Computed values

[r²SCAN] Ga4SiTe4 (I-4): calculated band gap = 1.44 eV
[HSE06] ZrK4O4 (P-43m): calculated band gap = 4.35 eV
[r2SCAN+rVV10] InYBa2Se5 (P-1): calculated band gap = 1.88 eV; vs lab value: InYBa2Se5 (Cmc21): band gap = 2.31 eV (powder, diffuse reflectance)
[GW (G0W0@HSE06)] ZnKCsTe2 (I4mm), start: HSE06: calculated band gap = 3.71 eV
[HSE06+D3] GdBrCl (R3m): calculated band gap = 1.10 eV
[HSE06] BiLi2Cs (Pmmn): calculated band gap = 0.90 eV
[an optimally tuned hybrid with spin-orbit coupling] AlRb2S2I (Ama2): calculated band gap = 6.31 eV
[HSE06] BiAgBa (P63/mmc): calculated band gap = 0.00 eV
[HSE06] LiClO4 (Cmcm): calculated band gap = 7.87 eV
[r²SCAN] ZnCo2Se4 (Fd-3m): calculated band gap = 0.49 eV
[HSE06] Cu2AlBS4 (Pc): calculated band gap = 3.29 eV
[r2SCAN+D4] PaXeF9 (P1): calculated band gap = 3.17 eV
[HSE06] SnMgTl2Te4 (I-42m): calculated band gap = 0.95 eV
[HSE06] Y2LiPO6 (P21/c): calculated band gap = 7.03 eV
[HSE06] ZrNI (P21/c): calculated band gap = 2.48 eV
[HSE06] Li2CdGeSe4 (Pmn21): calculated band gap = 2.48 eV; vs lab value: Li2CdGeSe4 (orthorhombic): band gap = 2.5 eV